cubic Be4 S1 Te3 [P-43m, no. 215] | DFT-LDA (remark: doubtful: it includes the strain energy of another functional's geometry) | energy of mixing from BeTe and BeS in the F-43m structure 65.88 meV/atom
Cs2AgBiCl6 double perovskite | DFT (PBEsol) | calculated band gap 1.59 eV [measured: band gap 2.77 eV (cubic double perovskite, powder, optical absorption)]
rock-salt NaF [Fm-3m, no. 225] | PBE+D3 | volume 12.7 Å³/atom [measured: volume 12.49 Å³/atom (341 K, diffraction)]
3C-SiC [F-43m, no. 216] | DFT-LDA | hole mass (harmonic mean over directions) 0.507 m_e [measured: hole mass 0.45 m_e (3C)]
tetragonal Ag2 Al1 Ti1 [P4mm, no. 99] | r2SCAN meta-GGA | volume 16.5 Å³/atom
VZrTiN3 [I4mm], on the lattice of HfZrTiN3 | DFT (PBEsol) | magnetic moment 0.13 μB/atom
trigonal Al1 B1 P2 [P3m1, no. 156] | HSE06 hybrid DFT | calculated smallest direct gap 2.096 eV
rhombohedral C1 P2 Sr1 [R-3m, no. 166] | rev-vdW-DF2 | calculated band gap 0.93 eV
cubic Rb [Im-3m, no. 229], +1.6% equibiaxial strain in (111) | r2SCAN meta-GGA | volume 97.0 Å³/atom [measured: unstrained Rb (Im-3m): volume 88.23 Å³/atom (77 K, diffraction)]
hexagonal Ba1 Li5 [P6/mmm, no. 191] | DFT (PBEsol) | calculated band gap 0.00 eV
cubic SrCl2, uniaxially strained by -4.5% along [111], zero transverse strain | HSE06@PBE | calculated smallest direct gap 6.813 eV [measured: unstrained SrCl2 (Fm-3m): band gap 7.5 eV (Cl K and L2)]
LaSn2Pb [P4/mmm] | PET-OMAD-S (machine-learned potential) | shear modulus (Hill average) 15.05 GPa | Young's modulus (Hill average) 41.27 GPa | highest zone-centre vibration of the computed cell 129.9 cm⁻¹ | energy of mixing from LaPb3 and LaSn3 in the Pm-3m structure 0.666 meV/atom | Poisson's ratio (Hill average) 0.371 | longitudinal speed of sound in a polycrystal 2.895 km/s
trigonal Al1 In2 N3 [P3m1, no. 156] | PET-OMAD-S (machine-learned potential) | volume 13.8 Å³/atom
tetragonal B1 In1 P2 [P-4m2, no. 115] | PET-OMAD-S (machine-learned potential) | bulk modulus 101 GPa
cubic Li3Bi | GW (G0W0 from PBE) | calculated band gap 0.94 eV [measured: band gap 0.7 eV (thermal gap)]
zinc-blende InP [F-43m, no. 216] | PBEsol on HSE06 bands + spin-orbit coupling | electron mobility at 300 K (mean over directions) 3701 cm²/(V s) | hole mobility at 300 K (mean over directions) 166.5 cm²/(V s) [measured: electron mobility 4600 cm²/(V s) (295 K), hole mobility 150 cm²/(V s) (low-field)]
tetragonal Al5 Ti2 W1 [P4/mmm, no. 123] | EAM (force field) | volume 17.0 Å³/atom
rhombohedral K1 La1 S2 [R-3m, no. 166], +1.5% equibiaxial strain in (0001) | DFT-LDA | volume 27.8 Å³/atom [measured: unstrained K1 La1 S2 (R-3m): volume 28.79 Å³/atom (300 K, diffraction)]
trigonal Ga1 In1 N2 [P3m1, no. 156] | HSEsol | calculated smallest direct gap 1.403 eV [measured: In0.5Ga0.5N (alloy, wurtzite, P63mc): band gap 1.75 eV (film, 295 K, optical absorption)]
2H-SnS2 [P-3m1] | GW (G0W0 from PBE) | calculated smallest direct gap 2.601 eV [measured: smallest direct gap 2.88 eV (CdI2 type, single crystal, forbidden direct transitions, optical absorption)]
B3N2P [I-4m2] | DFT-LDA | calculated band gap 1.27 eV
A15 Nb3Ga | DFT (PBEsol) | bulk modulus 178 GPa [measured: bulk modulus 198 GPa (powder)]
Heusler ScAu2Al | PET-OMAD-S (machine-learned potential) | bulk modulus 118 GPa
zinc-blende BP, +2.4% biaxial strain parallel to (001), zero out-of-plane strain | DFT (PBEsol) | electron effective mass 0.32 m_e [measured: unstrained BP (zincblende, F-43m): electron mass 0.67 m_e (300 K)]
rock-salt CaS [Fm-3m], +2.4% biaxial strain in the (001) plane, other dimensions held | DFT (PBEsol) | calculated band gap 2.25 eV [measured: unstrained CaS (Fm-3m): band gap 4.41 eV]
hexagonal Au1 O2 Sc1 [P63/mmc, no. 194] | HSE06 hybrid DFT | calculated band gap 2.99 eV
tetragonal B1 Ga1 P2 [P-4m2, no. 115] | DFT (PBEsol) | volume 15.5 Å³/atom
orthorhombic Ca1 Ga4 [Fmmm, no. 69] | DFT (PBE) | volume 21.0 Å³/atom
tetragonal C1 N2 Nb4 [I4/mmm, no. 139] | PET-MAD-S 1.6 (machine-learned potential) | lowest optical phonon at the zone centre (negative if imaginary) 68.09 cm⁻¹
trigonal Al3 As2 P1 [P3m1, no. 156], -1% equibiaxial strain in (10-10) | DFT (PBEsol) | hole mass (harmonic mean over directions) 0.287 m_e | energy relative to the unstrained cell 2.130 meV/atom | mean in-plane stress, positive in tension -1.532 GPa
tetragonal SrC2 [I4/mmm, no. 139], uniaxially strained by +2% along [110], zero transverse strain | DFT (PBE) | energy relative to the unstrained cell 1.758 meV/atom | uniaxial stress, positive in tension 1.578 GPa
orthorhombic Ag1 Pt1 W2 [Pmm2, no. 25], lattice parameters set to W2IrPt values | DFT (PBE) | density of states within about 0.2 eV of the Fermi level 0.521 states/eV per atom | mean Fermi velocity 3.937 10⁵ m/s